Task: estimate the PBE+D3(BJ) result for Hf$_3$Te$_4$ (R$\bar{3}$m) (+1.5% biaxial strain in the (0001) plane).
Answer: calculated energy gap 0.0 eV

Q: What does r2SCAN+rVV10 give for ordered ZrS$_{0.5}$Se$_{0.75}$Te$_{0.75}$ (P3m1)?
A: The density of electronic states g(E) within roughly 0.4 eV on either side of the Fermi level is 0.317 states/eV per atom.

When FePd (CuAuI type, P4/mmm) at ambient pressure is measured, the ordered moment is 2.85 μB (for Fe).
Q: What does PBEsol give for iron palladium (Pm$\bar{3}$m) (at 1.5 GPa) (remark: not the ground state)?
A: The density of electronic states g(E) within roughly 0.2 eV on either side of the Fermi level is 1.423 states/eV per atom, the Fermi-surface average of v$_F$ is 2.782 10⁵ m/s, the spin polarization near the Fermi level is -85.89 % and the maximum local spin moment is 3.040 μB.

Task: estimate the PBEsol result for NbGe (F$\bar{4}$3m).
Answer: cell volume per atom 24 Å^3/atom

Q: What does LDA give for PbHgS2 (R3m) (remark: doubtful: it includes the strain energy of another functional's geometry)?
A: The ΔH$_f$ is -0.3 eV atom⁻¹.

Task: estimate the vdW-DF2 result for RbKCd2F6 (Fm-3m) (remark: without LO-TO splitting).
Answer: highest phonon wavenumber at q = 0 (without LO–TO splitting) 483 cm-1

Q: What does WC give for an atomically thin sheet of manganese chromate (on the lattice of FeCrO4)?
A: The workfunction is 7.2 eV.

Q: What does r2SCAN give for Al$_2$GaN$_3$ (C222) (+1% biaxial strain in the (100) plane)?
A: The longest center-to-vertex distance in the N coordination polyhedron is 1.959 angstrom and the (100) out-of-plane strain is -1.120 %.

Task: estimate the LDA result for Ga$_2$B$_2$N$_3$As (P$\bar{6}$m2) (on the lattice of Al2B2N3As).
Answer: hole conductivity effective mass (directional harmonic mean) 0.148 mₑ

Task: estimate the PET-OMAD-S (machine-learned potential) result for PbSrNb2O6 (P4/mmm) (+2.4% biaxial strain in the (001) plane, other dimensions held).
Answer: elastic strain energy 19.54 meV atom⁻¹ and mean in-plane stress σ$_∥$ (positive = tensile) 9.476 GPa

Task: estimate the PBE result for Al$_4$C$_2$Ge (R3m).
Answer: cell volume per atom 15 Å^3/atom

Q: What does PBEsol give for Zn$_3$CdMg$_2$O$_6$ (Cm) (-2.25% uniaxial strain along [001]) (remark: doubtful: two programs disagree under PBEsol)?
A: The hole conductivity effective mass (directional harmonic mean) is 0.784 mₑ.

Q: What does r2SCAN give for LaCa$_3$Ge$_8$ (P$\bar{4}$m2) (+1% biaxial strain in the (100) plane)?
A: The unit cell dimension c is 13.99 angstrom, the volumetric mass density is 4.901 g/cm³, the mean distance to the closest neighbouring atom is 2.670 angstrom, the shortest bond length from Ca to its first coordination sphere is 3.149 angstrom, the longest center-to-vertex distance in the Ca coordination polyhedron is 3.433 angstrom and the (100) out-of-plane strain is -1.867 %.

Experiment gives GaTe0.5Se0.5 (alloy, monoclinic, C2/m) a band gap of 1.8 eV (nanostructure, photoluminescence).
Q: What does rSCAN give for ordered GaTe$_{0.5}$Se$_{0.5}$ (R3m)?
A: The calculated energy gap is 0.9 eV.

Q: What does PBE give for Al$_3$P$_2$As (I$\bar{4}$m2)?
A: The hole conductivity effective mass (directional harmonic mean) is 0.307 mₑ, the modulus of rigidity (Hill average) is 44.58 GPa, the Hill-averaged Young's modulus is 112.2 GPa, the stiffness matrix element C11 is 145.7 GPa and the stiffness matrix element C12 is 30.06 GPa.

Q: What does PBEsol give for In$_3$P$_2$As (Imm2)?
A: The cell volume per atom is 26 Å^3/atom.

Task: estimate the PBEsol result for VTaS$_5$ (I4mm) (at 4 GPa).
Answer: density of electronic states g(E) within roughly 0.2 eV on either side of the Fermi level 0.527 states/eV per atom

As measured, unstrained MgSiP2 (chalcopyrite, I-42d) has a band gap of 2.03 eV (298 K, pseudodirect, E perpendicular to c, photoconductivity).
Task: estimate the SCAN result for chalcopyrite magnesium silicon phosphide (+0.8% uniaxial strain along [001]).
Answer: calculated minimum direct energy gap 1.675 eV

Task: estimate the PBE result for TiNbO4 (I-4m2) (-0.75% uniaxial strain along [100]).
Answer: unit cell dimension c 9.804 angstrom, volumetric mass density 4.511 g/cm³, mean distance to the closest neighbouring atom 2.002 angstrom, shortest bond length from Nb to its first coordination sphere 1.996 angstrom, longest center-to-vertex distance in the Nb coordination polyhedron 2.045 angstrom and strain averaged over the two transverse directions 0.379 %

Q: What does LDA give for LuLiCs$_2$Cl$_6$ (R$\bar{3}$m) (+1.2% uniaxial strain along [11-20])?
A: The m$_e$* is 1.16 mₑ.

Task: estimate the PBEsol result for FeHgBa$_2$S$_4$ (P4/mmm) (-1% biaxial strain in the (110) plane).
Answer: cell volume per atom 27 Å^3/atom

Q: What does PBEsol give for HfZrTi2S8 (Pm)?
A: The cell volume per atom is 18 Å^3/atom.

Q: What does PBE give for ordered Ge$_{0.7}$Si$_{0.3}$ (R3m) (+4.5% uniaxial strain along [0001])?
A: The strain averaged over the two transverse directions is -0.550 %.

Q: What does PBE give for silica (Pna2$_1$) (-2.25% uniaxial strain along [001])?
A: The elastic strain energy is 1.719 meV atom⁻¹ and the σ (uniaxial, tension positive) is -1.511 GPa.